Simulation summary

At the MACE-MPA-0 (machine-learned potential) level, triclinic TiAgF6 in P-1 (+0.5% biaxial strain in the (001) plane) shows a volume of 16 Å³ per atom. Experiment gives unstrained TiAgF6 (P-1) a volume of 14.10 Å³/atom (diffraction).